Mg3GaAlO6 in R3m by GGA-PBE -> me* 0.33 mₑ
Zr5FeSb3 in P6_3/mcm by GGA-PBE -> atomic volume 20.9 Å3/atom
ordered MgS0.25Se0.5Te0.25 in Pm by GGA-PBEsol (remark: without LO-TO splitting) -> highest phonon wavenumber at q = 0 (without LO–TO splitting) 335 cm⁻¹
Pb6SeS2Te3 in P31m by GGA-PBE -> volumetric mass density 6.157 g/cm³, mean nearest-neighbour distance 2.944 Å, a 9.239 Å, lattice parameter c 6.454 Å, ⟨dNN⟩ (Pb site, 4-fold coordination) 3.064 Å
Cu3CoNi2P3 in Amm2, biaxially strained by -1.5% in the (010) plane by vdW-DF-C09 -> atomic volume 11.5 Å3/atom
GaInAlN3 in P4mm by GGA-PBEsol -> atomic volume 10.9 Å3/atom
Ta2MoLi in Fm-3m by r²SCAN -> lowest optical-branch frequency at the BZ center (negative for an imaginary mode) 107.0 cm⁻¹
GeHfO4 in P21/c by MACE-MPA-0 (machine-learned potential) -> bulk modulus K 185 GPa [lab value: GeHfO4 (I41/a): bulk modulus = 242 GPa]
hexagonal boron nitride, -1% uniaxial deformation along [11-20] by GGA-PBE -> calculated E_gap 3.55 eV [lab value: unstrained BN (hexagonal, P63/mmc): band gap = 6.5 eV (approximate value)]
Sr3TiMoO7 in I4mm, -1.6% uniaxial deformation along [100] by GGA-PBEsol -> DOS near EF (about ±0.4 eV) 0.206 states/eV per atom, E(ε) − E(0) 3.182 meV/atom, uniaxial tensile stress (negative in compression) -4.909 GPa
TiN (titanium mononitride), biaxially strained by -0.75% in the (001) plane by LDA (remark: without LO-TO splitting) -> highest phonon wavenumber at q = 0 (without LO–TO splitting) 579 cm⁻¹
HfWC in P3m1 by WC -> DOS near EF (about ±0.2 eV) 0.358 states/eV per atom, Fermi velocity averaged over the Fermi surface 2.234 10⁵ m/s
CSi7 in R3, biaxially strained by +0.8% in the (0001) plane by GFN1-xTB (tight binding) -> atomic volume 17.5 Å3/atom
ordered Hg0.75Zn0.25 in Fm-3m by GGA-PBE -> DOS near EF (about ±0.2 eV) 0.302 states/eV per atom
ordered Sn0.5Ge1.5SiN4 in C2 by PET-MAD-S 1.6 (machine-learned potential) -> heat of formation -0.40 eV/atom
TaTi2VSi4 in Pmm2 by PET-OMAD-S (machine-learned potential) (remark: doubtful: it relaxed to a cell whose proportions differ from the given one's by over 8%; without LO-TO splitting) -> highest phonon wavenumber at q = 0 (without LO–TO splitting) 419 cm⁻¹
InScN2 in R3m by LDA -> calculated E_gap 1.49 eV
PbSi3C2Ge2 in Pmm2 by PET-MAD-S 1.6 (machine-learned potential) -> lowest optical-branch frequency at the BZ center (negative for an imaginary mode) 46.39 cm⁻¹
SrSnMoO6 in P312 by SevenNet-0 (machine-learned potential) -> elastic stiffness constant C44 26.90 GPa, νH 0.335, polycrystalline longitudinal sound velocity 4.912 km/s, shear sound speed (polycrystalline) 2.447 km/s, Debye temperature ΘD from the average sound velocity 331.3 K
Y2Pd2Pb in P4/mbm, +0.5% uniaxial strain along [001] by GGA-PBEsol (remark: doubtful) -> DOS near EF (about ±0.2 eV) 0.561 states/eV per atom, E(ε) − E(0) 0.126 meV/atom
KScPb2O6 in Amm2, under an applied pressure of 4 GPa by PW91 (remark: doubtful) -> DOS near EF (about ±0.2 eV) 0.086 states/eV per atom
ordered In0.2Ga0.6Al0.2N in Cm by GGA-PBE -> atomic volume 12.3 Å3/atom
Al3P2As in P3m1, under biaxial strain of +2.4% in the (0001) plane, other dimensions fixed by GGA-PBE -> lowest optical-branch frequency at the BZ center (negative for an imaginary mode) 81.69 cm⁻¹, mean electronic dielectric constant ε∞ 8.768
matlockite-type BaFI in P4/nmm, +1.6% uniaxial deformation along [100] by GGA-PBEsol -> low-frequency dielectric constant 10.1 [lab value: unstrained BaFI (P4/nmm): static permittivity = 8.8]